Calculated properties

Crystal & Space group & Case & Functional & Result & experimental value \\
\hline
wurtzite ZnSe & P63mc & -1% biaxial strain in the (0001) plane & Stillinger-Weber (force field) & volume per atom 22.5 Å³ per atom & unstrained ZnSe (P63mc): volume 22.39 Å³/atom (diffraction) \\
ordered CdS$_{0.5}$Se$_{0.5}$ & P3m1, No. 156 & at 1 GPa & HSE06@PBE & theoretical smallest valence-to-conduction band gap at the same k-point 1.651 eV & - \\